Sr2YO3 (P-3m1), P-3m1 order with 17% unlike pairs; DFT (r2SCAN); mass per unit volume 5.454 g/cm^3; average nearest-neighbour interatomic distance 2.487 Å; a-axis lattice constant 3.540 Å; unit cell dimension c 17.52 Å
TiTaNiCu$_2$ (No. 129), (110)-plane biaxial strain: -3.6%, cell clamped out of plane; DFT (r2SCAN); average nearest-neighbour interatomic distance 2.452 Å; shortest Ni–X distance (X in the first shell) 2.409 Å; maximum first-shell bond length around nickel 2.569 Å
cyclohexasulfur (S), under biaxial strain of +2.25% in the (0001) plane; r²SCAN+D3(BJ); directional harmonic mean hole mass ⟨1/m$_h$*⟩⁻¹ 2.409 m_0; strain energy E$_s$ 2.149 meV atom⁻¹; average in-plane stress (tensile positive) 0.721 GPa
Fe$_3$Co$_2$Ni$_7$ (No. 5); PBEsol+SOC; electronic density of states near the Fermi level (within about 0.4 eV) 0.873 states/eV per atom; highest spin magnetic moment among all atomic sites 2.741 μB; maximum on-site orbital magnetic moment (absolute value) 0.060 μB
Mn3Pt2Pd5 (P4/mmm); PET-OMat-S (machine-learned potential) (remark: without LO-TO splitting); highest-frequency Γ mode without LO–TO splitting 240 cm-1
Sc$_2$LiCu$_2$ (No. 139); hybrid DFT (HSE06); volume per atom 18 Å³ per atom
NbW2Pt2Al4 (C222); hybrid DFT (HSE06) (remark: without LO-TO splitting); highest-frequency Γ mode without LO–TO splitting 385 cm-1
TaCrW$_2$C$_3$ (No. 160), 9 GPa; DFT (r2SCAN); relative volume change -2.600 %
La4Zn4Al3In (Pm), -0.75% uniaxial strain along [100]; DFT (r2SCAN); volume per atom 24 Å³ per atom
V$_6$OsCo (No. 200); r²SCAN+rVV10; electronic density of states near the Fermi level (within about 0.2 eV) 0.754 states/eV per atom
AgScS$_2$ (No. 156); PET-OMat-S (machine-learned potential); wavenumber of the lowest-lying optical phonon at the Brillouin zone centre (negative if imaginary) 45.53 cm-1
AlB2-type PuB$_2$, +1% [0001] uniaxial strain; hybrid DFT (HSE06) (remark: not the ground state); electronic density of states near the Fermi level (within about 0.2 eV) 0.463 states/eV per atom; electron spin polarization in an energy window around E$_F$ 22.31 %; highest spin magnetic moment among all atomic sites 4.348 μB
Zn2CdSe3 (Cmc21); DFT (r2SCAN); volume per atom 25 Å³ per atom
B$_4$P$_2$AsSb (No. 156); optPBE-vdW; Debye temperature Θ$_D$ from the average sound velocity 702.3 K
ZrTaPt$_8$ (No. 65), lattice fixed to that of ZrTaAu$_8$; DFT (LDA); electronic density of states near the Fermi level (within about 0.2 eV) 1.396 states/eV per atom
TlCu2InCl6 (R-3), -2.25% uniaxial strain along [11-20]; hybrid DFT (HSE06); unit cell dimension c 22.10 Å; mass per unit volume 3.841 g/cm^3; average nearest-neighbour interatomic distance 2.382 Å; shortest Cl–X distance (X in the first shell) 2.249 Å; maximum first-shell bond length around chlorine 2.264 Å; strain averaged over the two transverse directions 1.081 %
CBrN (No. 59); HISS; calculated direct gap E$_g$,dir 6.907 eV
LaZnPS (No. 166); DFT (PBEsol); G$_{VRH}$ 26.71 GPa; Hill Young's modulus E$_H$ 70.70 GPa; c$_{11}$ 99.02 GPa; c$_{12}$ 52.87 GPa; c$_{13}$ 50.90 GPa; c$_{33}$ 93.61 GPa
cinnabar-type CdTe; DFT (PBEsol); volume per atom 30 Å³ per atom [experiment: CdTe (F-43m): volume = 34.01 Å³/atom (diffraction)]
Co$_3$CuNi$_4$ (No. 123); DFT (r2SCAN); E$_f$ 0.0 eV atom⁻¹
ZrSnTe$_{10}$ (No. 38); DFT (LDA); electronic density of states near the Fermi level (within about 0.4 eV) 0.419 states/eV per atom
PtAgF$_6$ (No. 148); DFT (LDA); volume per atom 12 Å³ per atom
SrB6 (Pm-3m); DFT (PBEsol); volume per atom 10 Å³ per atom
MnFeSi2 (P4/mmm); PET-OMat-S (machine-learned potential); volume per atom 11 Å³ per atom